First-principles data

When MgNi (P4/mmm) is calculated with PBEsol (remark: without LO-TO splitting), the ω$_{max}$(Γ) is 292 cm⁻¹.

Experimentally, CaF2 (Fm-3m) has a thermal conductivity of 9.5 W/(m K) (fluorite, 298 K, natural). When fluorite calcium fluoride is calculated with PET-MAD-S 1.6 (machine-learned potential), the directionally averaged lattice thermal conductivity κ$_L$ at room temperature is 8.657 W m⁻¹ K⁻¹ and the orientation-averaged phonon thermal conductivity at room temperature for isotopically pure material is 8.695 W m⁻¹ K⁻¹.

When CuAl0.5Ga0.5O2 (alloy, R-3m) at ambient pressure is measured, the band gap is 2.84 eV (optical absorption). When Cu$_2$GaAlO$_4$ (P$\bar{3}$m1) (external pressure of 12 GPa) is calculated with r2SCAN+D4, the computed energy band gap is 1.94 eV.

When InGaAlSb$_3$ (P3m1) is calculated with PBEsol, the B$_0$ is 48 GPa.

When TaNb (Fd-3m) is calculated with HSE06 (remark: doubtful: it includes the strain energy of another functional's geometry), the ΔH$_f$ is 0.00 eV atom⁻¹.

When Hf$_2$NbC$_3$ (P$\bar{3}$m1) (uniaxial strain ∥ [0001]: -0.8%) is calculated with r2SCAN, the density of states within about 0.2 eV of the Fermi energy is 0.247 states/eV per atom, the strain energy is 1.049 meV atom⁻¹ and the stress along the uniaxial loading direction (positive for tension) is -3.707 GPa.

When TiSiC2 (R3m) is calculated with r2SCAN, the static relative permittivity is 18.5.

We ran r2SCAN on NbCo$_2$Cu (Fm$\bar{3}$m) ((001) biaxial strain, ε = -0.75%) and found that its volume is 12.2 Å³ per atom.

We ran r2SCAN on MgZnO2 (R-3m) (-0.8% uniaxial strain along [0001]) and found that its volume is 9.5 Å³ per atom.

We ran r2SCAN+rVV10 on SrTlSCl (R3m) and found that its a-axis length is 4.251 Å, its length of lattice vector c is 23.21 Å, its crystal density is 4.931 g cm⁻³, its mean distance to the closest neighbouring atom is 2.958 Å and its average bond length from Sr to its 6 closest atoms is 2.935 Å.

When AgZn$_2$InSe$_4$ (I$\bar{4}$2m) is calculated with r2SCAN, the harmonic mean of the directional hole effective masses is 0.242 m₀.

When Sr$_3$Bi$_2$ (tristrontium dibismuthide) (R$\bar{3}$) is calculated with PET-OMat-S (machine-learned potential), the arithmetic mean of the Voigt and Reuss shear moduli is 15.14 GPa, the modulus of elasticity (Hill average) is 37.81 GPa, the elastic stiffness c11 is 49.38 GPa, the elastic stiffness c12 is 19.08 GPa, the elastic stiffness c13 is 13.28 GPa and the elastic stiffness c33 is 38.46 GPa.

We ran RPA@r2SCAN on RuRh3 (P-6m2) (remark: doubtful: it includes the strain energy of another functional's geometry) and found that its ΔH$_f$ is 0.02 eV atom⁻¹.

Measurements on MgMoO4 (C2/m) find a formation enthalpy of -329.9 kcal/mol (298 K). When wolframite-type magnesium molybdate (P2/c) is calculated with HSE06, the ΔH$_f$ is -2.28 eV atom⁻¹.

When LaSc$_5$O$_9$ (Cm) (uniaxial strain ∥ [010]: -2.4%) is calculated with r2SCAN (remark: without LO-TO splitting), the ω$_{max}$(Γ) is 686 cm⁻¹.

We ran PBEsol on Al$_2$Ga$_2$P$_3$As (P3m1) (remark: without LO-TO splitting) and found that its ω$_{max}$(Γ) is 439 cm⁻¹.